DFT results

1T-platinum disulphide (No. 164), scheme: MBD-FI, parts: layers by HSE06+TS (on r2SCAN+rVV10's structures) => exfoliation energy from HSE06 with the Tkatchenko–Scheffler correction 22.2 meV/Å²
PKU-5 (Al4B6O15) by DFT-r2SCAN => phonon thermal conductivity κph in the direction where it is highest, from the Boltzmann equation with r2SCAN at room temperature 24.16 W/m·K
γ-Y2Si2O7 (P21/c) by Boltzmann equation in r2SCAN => fraction of the phonon thermal conductivity carried by interband tunneling at room temperature (r2SCAN BTE) 6.47 %, ratio of κL in the most conductive direction to that in the least conductive at room temperature (Boltzmann transport, r²SCAN) 1.23, lowest directional κL at room temperature (r2SCAN) 5.33 W/m·K, mean relative phonon linewidth at room temperature (BTE, r2SCAN) 1.78 %, average κL at room temperature (BTE, r2SCAN) 5.87 W/m·K; vs experiment: Y2Si2O7 (C2/m): thermal conductivity = 6.3 W/(m K) (polycrystal, 295 K, steady-state thermoreflectance)
La2Pt4Cu3 (No. 64) by linear response in r2SCAN => dimensionless e-ph coupling constant 0.33
ZrGeTe4 (No. 36) by strained cells' levels (r2SCAN, without spin-orbit coupling) => hole deformation potential 1.9 eV
CuPdO2 (No. 53) by r2SCAN with the gap of HSE06, with independent particles => k (film, λ = 365 nm) 1.06, real part of the film's complex refractive index at 365 nm 3.52
LiMg8Au6 (No. 148) by DFT-r2SCAN => crystal density 7.79 g cm⁻³, ΔE vs. competing phases 32 meV atom⁻¹, crystal binding energy relative to isolated atoms 2.92 eV/atom, electronic density of states at the Fermi level N(EF) 0.38 per eV per atom
BaSiF6 (R-3m) by DFT-r2SCAN => theoretical band gap Eg 8.8 eV
Sc4Ga3Sn (No. 44) by isotropic Eliashberg theory in r2SCAN => Tc (isotropic Migdal–Eliashberg) 0.0 K
NdSb3Te6 (No. 11) by HSE06+D3 => crystal density 6.76 g cm⁻³, ΔE vs. competing phases 44 meV atom⁻¹
SnTe5 (P2/m), (111) surface by r2SCAN+rVV10 => workfunction 4.8 eV
KGdS4 (P4/nbm), (111) surface by DFT-r2SCAN => γ_surf 0.5 J/m2